DFT results

At the r2SCAN meta-GGA level, MnPdCr4S8 (F-43m, No. 216) shows an enthalpy of formation of -0.94 eV per atom.

Experiment gives BiTeBr (P3m1) a formation enthalpy of -127.2 kJ/mol (298 K, from decomposition vapour pressure data). At the r²SCAN+D4 level, BiTeBr (P3m1, No. 156) shows an enthalpy of formation of -0.56 eV per atom.

At the r2SCAN meta-GGA level, elpasolite-type K2NaGaF6 (Fm-3m, No. 225) shows an enthalpy of formation of -3.09 eV per atom.

According to r2SCAN meta-GGA, U2NiGe2 (C2/m, No. 12) has an enthalpy of formation of -0.43 eV per atom.

According to r2SCAN meta-GGA, La3Te (Pnma, No. 62) has an enthalpy of formation of -0.89 eV per atom.

According to r2SCAN meta-GGA, BaHf(BO3)2 (R-3c) has an enthalpy of formation of -3.21 eV per atom.

According to DFT-LDA, SrCo2Ge2 (I4/mmm, No. 139) has an enthalpy of formation of -0.52 eV per atom.

At the r2SCAN meta-GGA level, Na5Ca2 (R-3m) shows an enthalpy of formation of 0.02 eV per atom.